Calculated properties

According to PET-OMat-S (machine-learned potential), siegenite (CoNi₂S₄) (under 8 GPa pressure) has a volume per atom of 14 A^3/atom.

At the GFN1-xTB (tight binding) level, WMo₂VS₈ (Imm2) (remark: doubtful: it relaxed to a cell whose proportions differ from the given one's by over 8%) shows a volume per atom of 17 A^3/atom.

At the PET-OMat-S+D3(BJ) (machine-learned potential) level, ordered W₀.₅Mo₀.₅SSe (P-6m2) (+1% strain applied along the [1-100] axis) shows a volume per atom of 19 A^3/atom.

At the GFN1-xTB (tight binding) level, CuPt-ordered InGaP2 (R3m) (at 1 GPa) shows a volume per atom of 24 A^3/atom.

At the LDA level, B2 ScAg shows a volume per atom of 19 A^3/atom. In experiments on it, the volume is 19.86 Å³/atom (diffraction).

At the MACE-MPA-0 (machine-learned potential) level, Sr₂RuSnO₆ (I4/m) (remark: not the ground state) shows a volume per atom of 13 A^3/atom.

According to GFN1-xTB (tight binding), ordered Hf₀.₂₅Ti₀.₇₅N (C2/m) (+1.5% (001) biaxial strain) has a volume per atom of 10 A^3/atom.

At the PET-OMat-S (machine-learned potential) level, GaAlCO (P3m1) (under 20 GPa pressure) shows a volume per atom of 11 A^3/atom.